Computed values

La2Ni4GeSi3 in P-4m2, neutral vacancy on the Si sublattice (V_Si) (4-fold site), pure-element reservoirs, 30-atom supercell; r2SCAN; defect formation enthalpy ΔH_f 1.93 eV
Ca3Co2O6 in R-3c; LDA; largest local spin magnetic moment μ_spin 2.682 μ_B; vs observed: ordered moment = 5.1 μB (rhombohedral, single crystal, for Co, single-crystal magnetization)
Ti2Co2Ni2GaAl in P-4m2, neutral vacancy on the Al sublattice (V_Al), pure-element reservoirs, 32-atom supercell; PET-OMat-S (machine-learned potential); defect formation enthalpy ΔH_f 3.19 eV
PtBiS in P213; r2SCAN; computed VBM–CBM gap 0.00 eV